Computed values

At the HSE06@PBE level, a (100) slab of orthorhombic ZnGeN2 (13.5 Å film) shows a calculated band gap of 2.42 eV. Measurements on bulk ZnGeN2 (Pna21) find a band gap of 3.2 eV (powder, diffuse reflectance at room temperature). According to LDA, a neutral vacancy on the As sublattice (site 2 of 5) in monoclinic In6PAs5 in Cm (36-atom cell, from the pure elements) (remark: doubtful: it includes the strain energy of another functional's geometry) has a defect formation energy of 2.69 eV. According to PBEsol+D3(BJ), a (11-20) slab of CuPt-ordered GaInP2 (6.0 Å film) has an electron affinity of 4.87 eV. According to WC, hexagonal WP in P63mc has a density of states within about 0.4 eV of the Fermi level of 0.704 states/eV per atom. According to PBEsol, monoclinic HgZn3Cd2Mg2Te8 in Cm has a volume of 32.1 Å³ per atom. According to PBEsol, hexagonal Cd3Th in P63/mmc has a volume of 23.9 Å³ per atom. According to PET-MAD-S 1.6 (machine-learned potential), a neutral Te vacancy (site 2 of 5) in Hg4ZnTe5 in Cm (30-atom cell, from the pure elements) has a defect formation energy of 1.57 eV. At the PBE level, neutral interstitial Pd in MnP-type PdSi (32-atom cell, Si-rich) (remark: doubtful: it includes the strain energy of another functional's geometry) shows a defect formation energy of 3.09 eV.